{"compound": "orthorhombic Be2Cd3Te5", "space_group": "Imm2", "method": "TASK", "mean electron mass [m_e]": 0.18}
{"compound": "M'-lutetium tantalate", "system": "(010) biaxial strain, ε = -1.5%", "method": "HSE06", "computed smallest direct gap [eV]": 6.070}
{"compound": "tetragonal Zr3Sb4", "space_group": "I4/mmm", "method": "PET-OMAD-S (machine-learned potential)", "energy of formation [eV/atom]": -0.6}
{"compound": "NiNb2O6", "space_group": "P-421m", "method": "r2SCAN", "net moment [μB/atom]": 0.2}
{"compound": "ZnSiO3", "space_group": "Cmcm", "observed": "ZnSiO3 (amorphous): refractive index = 1.65 (at 589 nm)", "method": "HSE06+BSE", "reflectance at 589 nm [%]": 11.17, "refractive index at 589 nm": 2.004}
{"compound": "CsCl-type iron monoaluminide", "observed": "ordered moment = 0 μB (for Fe)", "method": "r2SCAN", "density of states within about 0.2 eV of the Fermi level [states/eV per atom]": 1.058, "mean Fermi velocity [10⁵ m/s]": 3.110, "spin polarisation near the Fermi level [%]": -82.26, "largest spin moment on one atom [μB]": 0.876}
{"compound": "orthorhombic Ga2MnSbO8", "space_group": "Cmmm", "method": "PET-OMat-S (machine-learned potential)", "remark": "without LO-TO splitting", "top optical phonon [cm-1]": 744}
{"compound": "HgMoO4", "space_group": "P2/c", "method": "PBEsol", "onset of strong absorption (10 per μm) [eV]": 2.399, "refractive index at 589 nm": 3.300, "extinction coefficient at 589 nm": 0.183, "refractive index at 193 nm": 1.750, "extinction coefficient at 193 nm": 1.075}
{"compound": "tetragonal Mn5Pt4", "space_group": "I4/mmm", "system": "in the Pt4Ni5 lattice", "method": "r2SCAN", "net moment [μB/atom]": 2.2}
{"compound": "tetragonal InCuSb", "space_group": "I4mm", "method": "MACE-MPA-0 (machine-learned potential)", "lowest optical phonon at the zone centre (negative if imaginary) [cm⁻¹]": 24.63}
{"compound": "monoclinic V6Hf2SiGe3", "space_group": "C2", "method": "LDA (VWN)", "density of states within about 0.4 eV of the Fermi level [states/eV per atom]": 0.929}
{"compound": "monoclinic K6H2ClF3", "space_group": "Cm", "method": "PBEsol", "bulk modulus [GPa]": 21}
{"compound": "orthorhombic Rh3V2", "space_group": "Immm", "method": "vdW-DF", "remark": "doubtful: it includes the strain energy of another functional's geometry", "energy of formation [eV/atom]": -0.3}
{"compound": "Mn6Si", "space_group": "R-3m", "method": "SevenNet-l3i5 (machine-learned potential)", "elastic constant C44 [GPa]": 56.90, "Poisson's ratio (Hill average)": 0.338, "longitudinal speed of sound in a polycrystal [km/s]": 6.185, "transverse speed of sound in a polycrystal [km/s]": 3.062, "elastic Debye temperature [K]": 458.1}
{"compound": "BaHgBi", "space_group": "P63/mmc", "method": "WC", "volume [Å³/atom]": 31}
{"compound": "orthorhombic Pd4Hf3Si4", "space_group": "Immm", "method": "vdW-DF2", "density of states within about 0.4 eV of the Fermi level [states/eV per atom]": 0.401}